{"compound": "CaMgSi3", "space_group": "Pmn21", "method": "DFT (r2SCAN)", "lattice constant a [Å]": 4.145, "lattice constant b [Å]": 8.122, "lattice constant c [Å]": 6.700, "density [g/cm³]": 2.189, "mean distance to the nearest neighbour [Å]": 2.534, "mean distance from Si to its 4 nearest neighbours [Å]": 2.503}
{"compound": "Hf2NTi", "space_group": "Immm", "method": "DFT (r2SCAN)", "lattice constant a [Å]": 3.266, "lattice constant b [Å]": 4.088, "lattice constant c [Å]": 9.721, "density [g/cm³]": 10.72, "mean distance to the nearest neighbour [Å]": 2.135}
{"compound": "paramontroseite VO2", "space_group": "Pnma", "system": "-2.4% biaxial strain in the (010) plane", "method": "DFT (r2SCAN)", "lattice constant a [Å]": 9.063, "lattice constant b [Å]": 2.851, "lattice constant c [Å]": 4.692, "density [g/cm³]": 4.544, "mean distance to the nearest neighbour [Å]": 1.830, "shortest distance from O to its first shell of neighbours [Å]": 1.811, "experiment": "VO2 (Pnma): a = 9.446 Å (quoted from Muller and Joubert, on the paper's own axes); unstrained VO2 (paramontroseite, orthorhombic, Pnma): density 4 g/cm³"}
{"compound": "ordered K1.5Rb0.5GeAs2", "space_group": "Cm", "system": "uniaxial strain ε = -1% along [100]", "method": "DFT (r2SCAN)", "lattice constant a [Å]": 15.11, "lattice constant b [Å]": 6.582, "lattice constant c [Å]": 7.114, "density [g/cm³]": 3.415, "mean distance to the nearest neighbour [Å]": 2.850, "shortest distance from Rb to its first shell of neighbours [Å]": 3.469}